InAl5B2N8 [P3m1] | HSE06 hybrid DFT | volumetric mass density: 4.042 g cm⁻³ | nearest-neighbor distance averaged over all atoms: 1.777 angstrom | a-axis length: 3.030 angstrom | unit-cell edge length c: 19.81 angstrom | mean In-site bond distance (CN = 4): 2.054 angstrom
orthorhombic perovskite YScO3, under uniaxial strain of +0.5% in the [100] direction | HSE06 hybrid DFT | computed VBM–CBM gap: 6.28 eV [experiment: YScO3 (amorphous): band gap = 6.0 eV (film)]
B2 MgY [Pm-3m] | BLYP | atomic volume: 28.0 Å3/atom [experiment: volume = 27.20 Å³/atom (diffraction)]
Ti2Ru2Co2ZnAl [P-4m2] | r2SCAN meta-GGA | C33: 330.3 GPa | C44: 101.0 GPa | Poisson's ratio (Hill): 0.301 | polycrystalline longitudinal sound velocity: 6.449 km/s | aggregate shear-wave velocity VS: 3.441 km/s | Debye temperature from elastic wave velocities: 487.2 K
PbSn5Se6 [C2/m] | MACE-MPA-0 (machine-learned potential) | formation energy: -0.46 eV atom⁻¹
Ag [Pm-3n] | rVV10 | DOS within ~0.2 eV of EF: 0.278 states/eV per atom
Al8As7Sb [I-42m] | GFN1-xTB (tight binding) | frequency of the lowest Γ-point optical mode (negative values denote imaginary frequencies): 29.30 cm^-1
NiAu5 [C2/m] | N12 (remark: doubtful: it includes the strain energy of another functional's geometry) | formation energy: 0.04 eV atom⁻¹